Q: What does r2SCAN give for RhIrAl2 in P4/mmm?
A: The ρ(300 K) is 5.3 μΩ cm.

Task: estimate the r2SCAN result for Cu2Si2Y in I4/mmm.
Answer: electrical resistivity due to phonon scattering at room temperature in the direction of highest conductivity, calculated with r²SCAN 9.28 μΩ cm, resistivity anisotropy ρ_max/ρ_min (r2SCAN) 1.07, r2SCAN electron-phonon resistivity at 77 K in the Ziman approximation 1.22 μΩ cm, phonon-limited (1/ρ)(dρ/dT) at room temperature from r2SCAN 0.388 % per K, Drude relaxation time at room temperature (r2SCAN) 19.4 fs and Drude plasma frequency calculated with r2SCAN 5.10 eV

Task: estimate the r2SCAN result for CaNiN in P-6m2.
Answer: volume 17.8 Å^3/atom
In the lab, CaNiN (P42/mmc) shows a volume of 14.98 Å³/atom (diffraction).

Task: estimate the r2SCAN with independent particles and HSE06's gap result for In2K2S4Si in P2_1.
Answer: ε∞ (IPA) 5.36, polarization-dependent absorption edge shift 0.22 eV, theoretical maximum solar cell efficiency for a film 500 nm thick 11.7 % and α at λ = 589 nm 0.00 per μm

Task: estimate the r2SCAN+rVV10 result for I4In3Tl in Pmm2.
Answer: volume 36.7 Å^3/atom

Q: What does Boltzmann equation in PET-MAD, on a structure that the potential relaxed and DFT didn't give for NaLuSi in F-43m (temperature: 300, grain: 50)?
A: The fractional contribution of the wave-like channel to κph at room temperature from the BTE using a machine-learning potential (MLP) is 1 %, the fraction of the scattering of heat-carrying phonons arising from four-phonon (4ph) processes at room temperature in a Boltzmann transport calculation with a machine learning interatomic potential (MLIP) is 10 %, the MFP below which phonons contribute 50% of κ_lat at room temperature (ML potential, BTE) is 199.0 nm and the direction-averaged κL for 50 nm grains at room temperature from the phonon BTE with an MLIP is 3.63 W/m·K.

Q: What does PBE give for BaSn3 in Pm-3m?
A: The ΔHf is -0.39 eV per atom.
In the lab, BaSn3 (P63/mmc) shows a formation enthalpy of -189 kJ/mol (from Ba and grey Sn).

Q: What does r2SCAN give for CuLi2P2 in I-4m2?
A: The magnetic moment per atom is 0.00 μB per atom.

Task: estimate the a constant relaxation time in r2SCAN result for Tl3NbSe4 in I-43m (temperature: 600, doping: 21).
Answer: Seebeck coefficient at 600 K and an electron concentration of 10²¹ cm⁻³ in the constant relaxation time approximation -204 μV/K and thermoelectric power for 10²¹ holes/cm³ at 600 K assuming a constant relaxation time 131 μV/K

Task: estimate the isotropic Eliashberg theory in r2SCAN result for LiRh3H8 in Pm-3m.
Answer: r2SCAN superconducting transition temperature from isotropic Eliashberg theory 25.6 K

Task: estimate the PBEsol with the coupling to phonons result for Al2Co in Fm-3m.
Answer: Sommerfeld coefficient 6.62 mJ/(mol K²)

Task: estimate the isotropic Eliashberg theory in PBEsol result for LiP4Zr3 in I4/mmm.
Answer: isotropic Migdal–Eliashberg critical temperature 0.1 K

Task: estimate the r2SCAN, of the electrons alone, at long wavelengths result for BF4Rb in I4_1/amd.
Answer: birefringence δ 0.021 and index of refraction 1.330
Experimentally, BF4Rb (Pnma) has a refractive index of 1.333 (at 589 nm).

Task: estimate the r2SCAN, averaged at 300 K result for Ba2O10Ta3Tl in P4/mmm.
Answer: average effective mass of holes 2.03 mₑ

Task: estimate the r2SCAN result for MgMoO4 in Cmcm.
Answer: ΔHf -2.48 eV per atom
When MgMoO4 (C2/m) is measured, the formation enthalpy is -1400.1 kJ/mol, or -2.4185 eV/atom (298 K).

Q: What does r2SCAN give for O4Pb3 in Pbam?
A: The ΔHf is -1.13 eV per atom.
Experiment gives O4Pb3 (red lead, P42/mbc) a formation enthalpy of -171.7 kcal/mol (298 K).

Q: What does r2SCAN give for MgHf2OsIr2 in P4/mmm?
A: The E_hull (compound itself excluded from the hull) is 23 meV/atom and the DOS at the Fermi level is 0.16 per eV per atom.

Q: What does r2SCAN+D4 give for F7Hg2Sb in C2/m?
A: The volume is 17.7 Å^3/atom.

Task: estimate the r2SCAN+rVV10 result for Ca3Ga2Zn2 in C2/m.
Answer: largest principal plasma frequency 3.23 eV and plasma frequency anisotropy (ωp,max − ωp,min) 1.49 eV

Q: What does r2SCAN+rVV10 give for Mo3S4Se2 in Cmcm?
A: The calculated bandgap energy is 0.91 eV.

Task: estimate the HSE06 result for B2CaO4(I).
Answer: calculated bandgap energy 7.23 eV

Task: estimate the r2SCAN result for A-type Y2O3 in P-3m1.
Answer: mass density 5.54 g/cc, E_hull (compound itself excluded from the hull) 55 meV/atom and energy of cohesion 7.17 eV per atom
In experiments on Y2O3 (Ia-3), the cohesive energy is 7.257 eV per atom (heats of formation). In experiments on Y2O3 (cubic, Ia-3), the density is 5 g/cm³.

Q: What does r2SCAN+rVV10 give for AlN2Sc in R3m?
A: The mass density is 3.36 g/cc and the energy of cohesion is 6.03 eV per atom.

Task: estimate the r2SCAN+rVV10 result for K2Hg5Se6 in P1.
Answer: CBM effective mass 0.20 mₑ